PBE predicts that the (110) facet of monoclinic OsRuAl₄ (C2/m, No. 12) (thickness t = 11.8 Å) has a calculated band gap of 0.00 eV. PBE predicts that Rb3KHg2O4 (Amm2) (remark: doubtful) has a hole mass (harmonic mean over directions) of 2.248 m_e. r²SCAN+rVV10 gives a chromium dopant on a tungsten site in trigonal NbWSe₄ (P-3m1, No. 164) (1 out of 6) a density of states within about 0.4 eV of the Fermi level of 0.391 states/eV per atom. LDA gives a sheet of rhombohedral YInSSe₂ (R3m, No. 160) (1 ML) (remark: doubtful) an ionization potential of 7.07 eV. r2SCAN gives the (001) surface of rock-salt ScN (Fm-3m) (15.8 Å film) an ionization potential of 3.69 eV. In experiments on bulk ZnSe (zincblende, F-43m), the band gap is 2.7 eV (298 K). PBE gives the (110) facet of zinc-blende ZnSe (thickness t = 12.2 Å) a calculated band gap of 1.65 eV. PBEsol gives rhombohedral PbZnS₂ (R3m, No. 160) a mean electron effective mass of 0.28 electron masses. PBEsol predicts that the (110) facet of cubic NbCoSn (F-43m, No. 216) (thickness t = 8.3 Å) has a work function of 4.36 eV. Measurements on MgSc2S4 (Fd-3m) find a band gap of 3.0 eV (powder, 300 K, optical). PBEsol gives MgSc2S4 (Fd-3m) a calculated band gap of 1.45 eV. PBEsol predicts that neutral titanium on the aluminum site in hexagonal Ti₄GaAlC₂ (P-6m2, No. 187) (32 atoms/cell) has a mean outward shift of the defect site's first shell of neighbours of 0.004 Å and a largest shift of a host atom of 0.031 Å. PBE+D3(BJ) gives a sheet of monoclinic W₂MoS₄Se₂ (Cm, No. 8) (2L) (remark: doubtful) an ionization potential of 5.11 eV. SevenNet-0 (machine-learned potential) predicts that the (10-10) surface of L11 NiCu (R-3m) (3.6 Å film) has a surface energy of 1.82 J/m².